r2SCAN+rVV10 run on C3H7N11O2 (Cc, #9) finished: energy separation between the two highest valence bands = 0.00 eV
r2SCAN run on Ag2S (Cmcm) finished: G = 9.3 GPa, E-modulus = 25.8 GPa, Poisson's ratio = 0.38, ρ = 6.73 g/cm^3, bulk modulus of elasticity = 24.7 GPa, Ranganathan–Ostoja-Starzewski anisotropy index = 2.4; vs measured: Ag2S (acanthite, P21/c): density 7.3 g/cm³ (specific gravity)
r2SCAN run on ZrCu2Zn20 (Fd-3m) finished: B0 = 105 GPa
r2SCAN+rVV10 run on NH4Li(H2PO4)2 (P2_1/c, #14) finished: electric field gradient (EFG) Vzz at lithium nuclei = 0.096 ×10²¹ V/m², Li quadrupolar asymmetry parameter ηQ = 0.11, modulus of the lithium nuclear quadrupole coupling e²Qq/h = 0.093 MHz, highest NQR transition frequency for Li = 0.046 MHz, electric field gradient (EFG) Vzz at nitrogen nuclei = -0.62 ×10²¹ V/m², N quadrupolar asymmetry parameter ηQ = 0.06
r2SCAN+rVV10 run on sodium calcium neptunium bromide Na2CaNpBr8 (P2/m, #10) finished: calculated bandgap = 1.2 eV
r2SCAN run on iron copper germanide FeCuGe (P4/nmm, #129) finished: ε′(633 nm) = 0.86, optical dielectric constant (imaginary part, 633 nm) = 18
r2SCAN+U+rVV10 run on cesium tetrachloroferrate(III) (Pnma, #62) finished: B0 = 13 GPa
r2SCAN run on La3Zn3Ge2 (Cmcm) finished: ε2^inter(0.5 eV) = 42, ε2^inter(0.75 eV) = 25, ε2^inter(1 eV) = 21, ε2^inter(1.25 eV) = 23, ε2^inter(1.5 eV) = 20, ε2^inter(2 eV) = 18
r2SCAN run on V6SiC3 (P2_1/m, #11) finished: ħω_p = 2.65 eV, root-mean-square Fermi velocity = 2.30 ×10⁵ m/s, ρ0λ product = 17.9 ×10⁻¹⁶ Ω m², lowest Drude plasma frequency = 2.24 eV, highest plasma frequency ωp in any direction = 3.02 eV, electrical resistivity times electron mean free path (ρ·λ) for transport along the best axis = 12.8 ×10⁻¹⁶ Ω m²
r2SCAN run on zirconium vanadium silver nitride Zr2VAgN (P4/mmm, #123) finished: ε′(633 nm) = 6.7, optical dielectric constant (imaginary part, 633 nm) = 21
r2SCAN+SOC run on TlCdSeCl (P3m1, #156) finished: valence-band spin splitting Δv = 80 meV, SOC-induced conduction-band spin splitting = 10 meV, CB spin-splitting coefficient α = 0.43 eV Å
r2SCAN+rVV10 run on C9H20ClO3PV (P-1) finished: electric field gradient (EFG) Vzz at chlorine nuclei = 10.2 ×10²¹ V/m², Cl quadrupolar asymmetry parameter ηQ = 0.41, modulus of the chlorine nuclear quadrupole coupling e²Qq/h = 20.2 MHz, highest NQR transition frequency for Cl = 10.4 MHz
r2SCAN run on Y-Pd-Cu compound Y3PdCu2 (Cmmm, #65) finished: elastic tensor component C44 = 33.9 GPa, elastic tensor component C55 = 34.7 GPa, elastic tensor component C66 = 34.7 GPa
r2SCAN shifted to the HSE06 gap run on K2LiBS3 (C2, #5) finished: refractive index at 589 nm in a direction 44° from the a axis = 1.79, refractive index along the b axis at 589 nm = 1.97, refractive index at 29° from [001] at a wavelength of 589 nm = 1.99
r2SCAN run on AlAs (P42/mnm) finished: average volume per atom = 24 Å^3/atom; vs measured: AlAs (F-43m): volume 22.67 Å³/atom (diffraction)
r2SCAN+U run on Ti3NbV2(PO4)6 (R3, #146) finished: Ti 3d electron count per atom (filled states) = 2.1, occupied Ti 3d band center relative to the valence band maximum = -3.61 eV, Nb 4d electron count per atom (filled states) = 2.6, occupied Nb 4d band center relative to the valence band maximum = -7.30 eV, V 3d electron count per atom (filled states) = 3.4, occupied V 3d band center relative to the valence band maximum = -1.21 eV